First-principles data

NaCuHg intermetallic [P-6m2] by DFT-r2SCAN => volume 20.6 Å^3/atom
Ti2MoPtSi4 [Pm], at 16 GPa by DFT-r2SCAN => volume 13.5 Å^3/atom
ZrPtS$_{2}$Se$_{2}$ [C2/m] by PBE+D3(BJ) => volume 21.0 Å^3/atom
MnP-type NiSi [Pnma] by DFT-r2SCAN => volume 11.9 Å^3/atom; vs measured: volume = 12.10 Å³/atom (diffraction)
platinum palladium telluride PtPdTe$_{4}$ [P2$_{1}$/c], -2.4% uniaxial strain along [001] by DFT-PBEsol => volume 23.6 Å^3/atom
TaSi$_{3}$C$_{4}$ [Pm], at 3 GPa by DFT-PBEsol => volume 11.7 Å^3/atom
MnFeGe2 [P6/mmm], +1% biaxial strain in the (0001) plane by DFT (LDA) => volume 13.8 Å^3/atom
ordered Cd$_{0.75}$Zn$_{0.25}$Te [P-43m] by SevenNet-0 (machine-learned potential) => volume 34.6 Å^3/atom